First-principles data

Calculations on BSc3Sn (space group Pm-3m) with PET-MAD-S 1.6 (machine-learned potential) yield a cell volume per atom of 20 Å³/atom. Measurements on it find a volume of 19.10 Å³/atom (diffraction).